Computed values

Formula; Symmetry; Case; Functional; Remark; Volume [Å³ per atom]; lab value
Cu2In; Cmcm; -; GGA-PBEsol; -; 14.7; -
HfZrBi2S2; Imm2; -; GGA-PBEsol; -; 22.7; -
LiTaRuSi; F-43m; -; r²SCAN; -; 13.6; -
chalcopyrite MgSiP2; I-42d; -1.5% uniaxial strain along [001]; r²SCAN; -; 20.7; unstrained MgSiP2 (I-42d): volume = 20.65 Å³/atom (diffraction)
ferroelectric LiTaO3; R3c; -; HSE; -; 10.5; volume = 10.56 Å³/atom (diffraction)
KClF6; R-3; +0.75% uniaxial strain along [11-20]; LDA; -; 12.7; -
Mg3Cd5S8; R3m; -; vdW-DF-cx; -; 24.5; -
pyrite-type CoTe2; -; -; PET-OMat-S (machine-learned potential); -; 21.1; CoTe2 (Pnnm): volume = 21.60 Å³/atom (diffraction)
NaLiBe2P2; P-3m1; -; GGA-PBEsol; -; 15.3; -
ReMo2S3Se2Te; Cm; -; vdW-DF3-opt1; -; 19.5; -
Ta3W2V; P4/mmm; -; HSE; -; 16.5; -
Pt4Pd6LiNi; I4/mmm; -; r²SCAN; -; 14.4; -
LaLuS3; Pnma; -; GGA-PBEsol; -; 23.4; -
h-MgO; P63/mmc; -; LDA; -; 10.7; MgO (Fm-3m): volume = 9.44 Å³/atom (diffraction)
SiGe4C; P3m1; -; GFN1-xTB (tight binding); -; 20.4; -
Si2STeSe2; Cm; -; r²SCAN+rVV10; -; 29.5; -
Ti2Pt2GeC; R3m; -; rSCAN; -; 16.0; -
Hf2Zr2O; P-3m1; -; GGA-PBEsol; -; 18.2; -
HfAgGa; P-6m2; -; r²SCAN; -; 17.8; -
KNaPbHgCl6; R3; -; HSE; -; 29.5; -
VS2; P63mc; -; r²SCAN+D3(BJ); "not the ground state; doubtful"; 17.0; -
Sn2TiS3Se3; P3m1; at 2 GPa; HSE06+D3(BJ); -; 21.0; -
HfTiMoCo; P4mm; -; MACE-MPA-0 (machine-learned potential); -; 15.9; -
RbScO2; P63/mmc; at 3 GPa; r²SCAN; -; 14.2; RbScO2 (P63/mmc) at ambient pressure: volume = 14.63 Å³/atom (diffraction)